Task: estimate the a Pourbaix diagram (r2SCAN+U, with tabulated energies of ions and oxides) result for CdMn2O4 (space group I41/amd).
Answer: largest share of its atoms other than O and H that dissolve or leave as gas at pH 14 from 0.6 to 1.5 V 100 %, volume of the solids with oxygen that it turns into where it is least stable at pH 14 from 0.6 to 1.5 V, over its own 0.0 and largest driving force to decompose in water at pH 14 from 0.6 to 1.5 V 0.31 eV per atom